1. ordered PbS0.8Se0.2 [I4/mmm]: AM05 volume 26.4 Å³/atom
2. Ni3InSn2 [P6/mmm]: PBEsol volume 16.8 Å³/atom
3. Hf2RuAl3 [R-3m]: HSE06 volume 16.7 Å³/atom
4. Rb2PdCdHgCl8 [Cm]: PBEsol volume 26.8 Å³/atom
5. HfZr5Ga3N3 [Cm]: HSEsol volume 15.6 Å³/atom
6. ScHfMo4 [F-43m], P = 5 GPa: r2SCAN volume 17.5 Å³/atom
7. InP [P63/mmc], at 2 GPa: optB88-vdW volume 21.5 Å³/atom [observed: InP (F-43m) at ambient pressure: volume = 25.27 Å³/atom (diffraction)]
8. V [Im-3m], -1.5% uniaxial strain along [111]: r2SCAN+rVV10 volume 13.2 Å³/atom [observed: unstrained V (Im-3m): volume = 13.78 Å³/atom (diffraction)]
9. CdTe5 [P2/m]: AM05 volume 30.5 Å³/atom
10. ZrCu2Ni2Ga [Imm2], ε_biax = -0.5% in the (001) plane: PBEsol volume 13.0 Å³/atom
11. K2SnBr4 [C2/m]: PET-MAD-S 1.6 (machine-learned potential) volume 35.2 Å³/atom
12. PbZn3Te2Se2 [Cmm2]: HSE06 volume 28.6 Å³/atom
13. ScAgGa [P-6m2]: PBEsol volume 17.9 Å³/atom
14. MnFeAgAl3 [I4/mmm]: PET-OMat-S (machine-learned potential) volume 13.9 Å³/atom
15. cubic perovskite RbVF3: r2SCAN volume 14.5 Å³/atom [observed: volume = 14.63 Å³/atom (diffraction)]
16. shandite-type Ni3In2Se2: GAM volume 18.1 Å³/atom